DFT results

According to r2SCAN+rVV10, MgZnSi2O6 (R-3) has a low-frequency dielectric constant of 4.8.
At the r2SCAN+rVV10 level, WK₂Se₄ (Pnma) shows a low-frequency dielectric constant of 8.7.
According to r²SCAN, SnTiO₄ (I4̄m2) has a low-frequency dielectric constant of 53.0.
At the PBEsol+U level, CuCaF₄ (I4/mcm) shows a low-frequency dielectric constant of 7.5.
According to r2SCAN+D4, tellurite (TeO₂) has a low-frequency dielectric constant of 16.1. When TeO2 (P41212) is measured, the static permittivity is 23.4 (single crystal, 298 K).
According to r²SCAN, KBiO2 (Cm) has a low-frequency dielectric constant of 33.3.
According to r²SCAN, Zr₂MgCaN₄ (P2/m) has a low-frequency dielectric constant of 76.3.
According to r2SCAN+rVV10, GaAgBr₄ (I4₁/a) has a low-frequency dielectric constant of 7.0.
At the r²SCAN level, Ba₂Ge₂TeO₉ (I222) shows a low-frequency dielectric constant of 11.8.
At the r²SCAN level, Al₂TeO₆ (P3̄1m) shows a low-frequency dielectric constant of 10.9.
At the r²SCAN level, tetragonal ZnP₂ shows a low-frequency dielectric constant of 9.9. Experiment gives ZnP2 (P21/c) a static permittivity of 10.1 (along b).
According to GGA-PBEsol, TaBiO₄ (C2/c) has a low-frequency dielectric constant of 45.5. When TaBiO4 (phase not stated) is measured, the static permittivity is 43.5 (ceramic, at microwave frequency).
At the r²SCAN level, Ga₃ZnTc₅Si₆ (P1) shows a low-frequency dielectric constant of 52.1.
At the r2SCAN+rVV10 level, La₂GeI₂ (P3̄m1) shows a low-frequency dielectric constant of 25.7.
According to HSE, PbTiB₂O₆ (R3̄) has a low-frequency dielectric constant of 44.3.
At the HSE level, BeBa₂F₆ (Fm3̄m) shows a low-frequency dielectric constant of 13.8.